First-principles data

With GW (G0W0 from PBE), we obtain for LuNbO4 in P-4m2 (remark: doubtful: the step to a band edge, which was taken from another method's bands, may not hold here) a computed Eg^dir of 1.646 eV.
Calculations on HfGe2Si3N8 in Cm (+2.4% uniaxial strain along [001]) with PBEsol yield a computed Eg^dir of 1.395 eV.
Calculations on BaSrHfZrO6 in Pmmm with HSE06 yield a computed Eg^dir of 4.968 eV.
With HSE06, we obtain for monoclinic Cu3In2YO6 in C2/m a computed Eg^dir of 2.454 eV.
Calculations on tetragonal AlPO4 (aluminum orthophosphate) in I-4 (-2.25% (001) biaxial strain, out-of-plane dimension fixed) with PBEsol yield a computed Eg^dir of 5.876 eV.
With LDA, we obtain for cubic Ba2MgTeO6 in Fm-3m a computed Eg^dir of 1.626 eV.
Calculations on monoclinic Ge4SSe3 in Pm with WC yield a computed Eg^dir of 0.929 eV.
Calculations on trigonal HfMgCu2O4 in P-3m1 with PBE (remark: doubtful: the gap is so narrow that the bands may be crossed or inverted) yield a computed Eg^dir of 0.299 eV.
Calculations on rhombohedral Al2PAs in R3m (-1.5% uniaxial deformation along [0001]) with HSE06@PBE yield a computed Eg^dir of 2.842 eV.
With GW (G0W0 from PBE), we obtain for cubic gallium monophosphide (-3% (001) biaxial strain, out-of-plane dimension fixed) a computed Eg^dir of 2.808 eV. In the lab, unstrained GaP (F-43m) shows a smallest direct gap of 2.76 eV (E0 transition).
Calculations on a sheet of CdTeMoO6 with BLYP yield a computed Eg^dir of 3.386 eV.
With GW (G0W0 from PBE), we obtain for rhombohedral ZrHf2S6 in R-3 (ε_biax = +1% in the (0001) plane) a computed Eg^dir of 2.349 eV.
With PBEsol, we obtain for w-aluminium nitride (-1.5% uniaxial deformation along [11-20]) a computed Eg^dir of 4.167 eV. As measured, unstrained AlN (P63mc) has a band gap of 6.02 eV (298 K, direct).
With HSE06@PBE, we obtain for Lu2HgS4 in Fd-3m a computed Eg^dir of 1.305 eV.
With PBE0, we obtain for M'-yttrium orthotantalate a computed Eg^dir of 6.788 eV. Experimentally, YTaO4 (C2/c) has a band gap of 5.0 eV (transmittance).
Calculations on LaKO2 in P63/mmc (at 1.5 GPa) with HSE06@PBE yield a computed Eg^dir of 2.818 eV.